Computed values

MnMo3V4 (No. 123) by LAK => DOS within ~0.2 eV of E_F 0.579 states/eV per atom
GaNiSe2 (No. 115) by r2SCAN => DOS within ~0.2 eV of E_F 0.677 states/eV per atom, mean magnitude of the group velocity on the Fermi surface 2.894 10⁵ m/s
Sn2AgNi3Sb (No. 8), -3% biaxial strain in the (100) plane by r2SCAN => DOS within ~0.2 eV of E_F 0.448 states/eV per atom, strain energy E_s 15.39 meV atom⁻¹, average in-plane stress (tensile positive) -4.588 GPa
CuAg2S2 (No. 14), at 8 GPa by WC => DOS within ~0.2 eV of E_F 0.379 states/eV per atom
Rh2Nb (No. 227) by HSE12 => DOS within ~0.2 eV of E_F 1.032 states/eV per atom
tetracobalt nitride (No. 221) by WC => DOS within ~0.2 eV of E_F 1.341 states/eV per atom, spin polarization P close to the Fermi level -79.56 %, highest spin moment of any atom 1.907 μ_B [lab value: Co4N (Pm-3m): ordered moment 1.43 μB (film, for Co, 300 K, XMCD)]
AlRuSc2O6 (No. 148) by WC => DOS within ~0.2 eV of E_F 0.568 states/eV per atom, spin polarization P close to the Fermi level -96.26 %, highest spin moment of any atom 0.731 μ_B
NbHfSi2C4 (No. 156) by LDA (VWN) => DOS within ~0.2 eV of E_F 0.375 states/eV per atom
IrCu3Al6 (P3m1) by r2SCAN-L => DOS within ~0.2 eV of E_F 0.176 states/eV per atom
MnPdCoFe3 (No. 156) by HISS => DOS within ~0.2 eV of E_F 0.342 states/eV per atom, spin polarization P close to the Fermi level -44.37 %, highest spin moment of any atom 3.917 μ_B
Pd2Pt5Cd (No. 139), +1.8% shear strain between [001] and [100] by r2SCAN => DOS within ~0.2 eV of E_F 1.107 states/eV per atom, τ 1.354 GPa
InFe2Y2 (No. 65), -0.8% biaxial strain in the (010) plane by optPBE-vdW => DOS within ~0.2 eV of E_F 0.991 states/eV per atom, strain energy E_s 1.271 meV atom⁻¹, average in-plane stress (tensile positive) -1.120 GPa
B1 yttrium antimonide, on the lattice of USb by r2SCAN-L => DOS within ~0.2 eV of E_F 0.104 states/eV per atom
ReV (No. 11), +4.5% shear strain between [010] and [100] by r2SCAN => DOS within ~0.2 eV of E_F 0.545 states/eV per atom, mean magnitude of the group velocity on the Fermi surface 5.452 10⁵ m/s, strain energy E_s 13.24 meV atom⁻¹, τ 6.805 GPa
Ba4O3 (No. 166), at 4 GPa by SCAN+rVV10 => DOS within ~0.2 eV of E_F 0.337 states/eV per atom
Al3S4 (No. 12) by vdW-DF2 => DOS within ~0.2 eV of E_F 0.185 states/eV per atom